compound	space group	case	theory	result	observed
Cr$_{3}$SbO$_{7}$	R3m	-	PBE+U	cell length a 8.455 angstrom; c 7.128 angstrom	-
Cd5SeTe4	I4/mmm	-1% uniaxial strain along [110]	PBEsol	cell length a 4.175 angstrom; c 29.88 angstrom; ρ 7.344 g/cc; average nearest-neighbor distance ⟨d$_{NN}$⟩ 2.895 angstrom; shortest Cd–neighbor distance in the first coordination shell 2.803 angstrom; d$_{max}$ from Cd to its first coordination shell 3.111 angstrom	-
CsKGe$_{2}$Br$_{6}$	Pm	-3% uniaxial deformation along [100]	r2SCAN	cell length a 6.013 angstrom; b 7.578 angstrom; c 8.258 angstrom; ρ 3.659 g/cc; average nearest-neighbor distance ⟨d$_{NN}$⟩ 2.694 angstrom; shortest Ge–neighbor distance in the first coordination shell 2.474 angstrom	-
BaPbTi$_{2}$O$_{6}$	Pm	(001) biaxial strain, ε = -0.5%	PBEsol	cell length a 3.923 angstrom; b 5.599 angstrom; c 5.690 angstrom; ρ 7.125 g/cc; average nearest-neighbor distance ⟨d$_{NN}$⟩ 2.028 angstrom; shortest Pb–neighbor distance in the first coordination shell 2.473 angstrom	-
Ta$_{2}$O$_{5}$ (tantalum pentoxide)	I4/mmm	-	PBE	cell length a 5.274 angstrom; c 9.593 angstrom; ρ 5.500 g/cc; average nearest-neighbor distance ⟨d$_{NN}$⟩ 1.915 angstrom; shortest O–neighbor distance in the first coordination shell 1.893 angstrom; d$_{max}$ from O to its first coordination shell 1.932 angstrom	Ta2O5 (phase not stated): density 8.2 g/cm³ (printed as specific gravity)
InAlO3	P63/mmc	at 3 GPa	PBEsol	cell length a 3.240 angstrom; c 11.85 angstrom; ρ 5.853 g/cc; average nearest-neighbor distance ⟨d$_{NN}$⟩ 1.931 angstrom; shortest Al–neighbor distance in the first coordination shell 1.870 angstrom; d$_{max}$ from Al to its first coordination shell 1.874 angstrom	-
Mg2Cd2SeTe3	Amm2	+1% uniaxial strain along [001]	PBE	cell length a 4.549 angstrom; b 9.109 angstrom; c 12.98 angstrom; ρ 4.540 g/cc; average nearest-neighbor distance ⟨d$_{NN}$⟩ 2.740 angstrom; shortest Cd–neighbor distance in the first coordination shell 2.730 angstrom	-
Sc$_{2}$AlIn$_{3}$N$_{6}$	P1	-	PBE	cell length a 6.019 angstrom; b 6.028 angstrom; c 6.527 angstrom; ρ 5.188 g/cc; average nearest-neighbor distance ⟨d$_{NN}$⟩ 2.037 angstrom; shortest In–neighbor distance in the first coordination shell 2.141 angstrom	-
CsCl-type InSb	Pm-3m	-	PBEsol	cell length a 3.732 angstrom; ρ 7.559 g/cc; average nearest-neighbor distance ⟨d$_{NN}$⟩ 3.232 angstrom	InSb (cubic, F-43m): density 5.789 g/cm³ (single crystal, 298 K)
monoclinic tungsten trioxide	P2$_{1}$/c	(001) biaxial strain, ε = -0.8%	PBEsol	cell length a 7.562 angstrom; b 7.438 angstrom; c 7.729 angstrom; ρ 7.085 g/cc; average nearest-neighbor distance ⟨d$_{NN}$⟩ 1.809 angstrom; shortest W–neighbor distance in the first coordination shell 1.784 angstrom	WO3 (monoclinic, P21/c): a = 7.297, b = 7.528, c = 7.68 Å (powder, P21/n setting, XRD Rietveld refinement, on the paper's own axes); unstrained WO3 (P21/c): density 7.16 g/cm³ (crystalline, approximate)
K2Pb2Cr2O7	P-3	-	PBE+U	cell length a 5.901 angstrom; c 8.137 angstrom	-
HoCoCd2Ga3	P-4m2	-1.5% biaxial strain in the (001) plane	PBE	cell length a 4.298 angstrom; c 7.289 angstrom; ρ 8.113 g/cc; average nearest-neighbor distance ⟨d$_{NN}$⟩ 2.695 angstrom; shortest Cd–neighbor distance in the first coordination shell 2.603 angstrom; d$_{max}$ from Cd to its first coordination shell 3.057 angstrom	-